Calculated properties

When orthorhombic Cr3Pt3Au2 (space group Cmmm) is calculated with r²SCAN (remark: not the ground state), the formation energy per atom is -0.1 eV/atom.
When monoclinic CaAgGe2 (space group P2_1/m) is calculated with r²SCAN, the formation energy per atom is -0.4 eV/atom.
When tetragonal BaMg3La2 (space group P4/mmm) is calculated with PET-MAD-S 1.6 (machine-learned potential), the formation energy per atom is -0.1 eV/atom.
When tetragonal ordered MgSe0.8Te0.2 (space group I-4m2) is calculated with HSE, the formation energy per atom is -1.3 eV/atom.
When monoclinic AuAg6Zn2 (space group C2/m) is calculated with r²SCAN+SOC (remark: doubtful: it includes the strain energy of another functional's geometry), the formation energy per atom is -0.1 eV/atom.
When Cu2ZnSnS4 (space group Pmc21) is calculated with PET-OMat-S (machine-learned potential), the formation energy per atom is -0.4 eV/atom. In experiments on Cu2ZnSnS4 (I-4), the formation enthalpy is -468 kJ/mol (at 298 K, by reaction calorimetry from simple sulphides).
When tetragonal LaYBi (space group I4/mmm) is calculated with vdW-DF-cx (remark: doubtful: it includes the strain energy of another functional's geometry), the formation energy per atom is -0.7 eV/atom.
We ran r²SCAN+SOC on rhombohedral InB4N4P (space group R3m) and found that its formation energy per atom is -0.2 eV/atom.
When monoclinic Mo4ReS9Te (space group Cm) is calculated with r²SCAN (remark: doubtful: it includes the strain energy of another functional's geometry), the formation energy per atom is -0.8 eV/atom.
When monoclinic TaMo3Ge4Si4 (space group Pm) is calculated with GGA-PBEsol, the formation energy per atom is -0.4 eV/atom.
We ran r²SCAN on monoclinic TaW2S4Se2 (space group Cm) (remark: doubtful: it includes the strain energy of another functional's geometry) and found that its formation energy per atom is -0.9 eV/atom.
When Au3AgSn2 (space group Cmcm) is calculated with PET-MAD-S 1.6 (machine-learned potential), the formation energy per atom is 0.0 eV/atom.